Simulation summary

Measurements on unstrained Ta2O5 (phase not stated) find a refractive index of 2.24 (single crystal, at 514.5 nm). We ran G0W0+BSE on B-Ta2O5 (C2/c) (-1% biaxial strain in the (100) plane) and found that its binding energy of the lowest zero-momentum exciton is 0.494 eV, its lowest dipole-allowed exciton energy is 4.729 eV and its refractive index at 589 nm including excitonic effects is 2.365.
We ran PBEsol on Cs2InH4F (P4/mmm) and found that its hole effective mass (harmonic mean over directions) is 0.683 m0, its isotropic shear modulus μ (Hill approximation) is 10.12 GPa, its Young's modulus E in the Hill approximation is 25.48 GPa, its elastic stiffness coefficient c11 is 30.35 GPa and its elastic stiffness coefficient c12 is 1.72 GPa.
When Hf3NbCN3 (Amm2) is calculated with r²SCAN (remark: doubtful: two programs disagree under PBEsol), the bulk modulus B is 276 GPa.
We ran PBEsol on SrCaB4C4 (I422) and found that its average volume per atom is 11.0 Å3/atom.
We ran r²SCAN on Rh5PtNi4 (P3m1) (uniaxial strain ∥ [0001]: -3.6%) (remark: doubtful) and found that its strain energy per atom is 16.98 meV per atom and its tension-positive uniaxial stress is -11.41 GPa.
When TiFeNiZn (F-43m) (cell parameters taken from TiFeNiAl) is calculated with mBEEF, the D(E) averaged from about 0.2 eV below to about 0.2 eV above E_F is 0.320 states/eV per atom, the mean carrier speed at the Fermi energy is 2.756 10⁵ m/s and the largest local spin magnetic moment μ_spin is 0.768 μB.
When rhombohedral elemental sulfur (R-3) is calculated with DSH, the calculated minimum direct band gap is 4.355 eV.
Experimentally, unstrained MnCo2Ge (Fm-3m) has an ordered moment of 3.25 μB (for Mn, XMCD). We ran PBEsol on MnCo2Ge (Fm-3m) (-3% biaxial strain in the (001) plane) and found that its largest local spin magnetic moment μ_spin is 2.967 μB, its magnetocrystalline anisotropy energy (MAE, easy axis positive) is 0.041 meV per atom, its magnetocrystalline anisotropy energy density (positive for an easy axis) is 0.594 MJ/m³, its orbital moment of the most magnetic element is 0.016 μB, its strain energy per atom is 17.44 meV per atom and its mean biaxial stress (tension positive) is -8.138 GPa.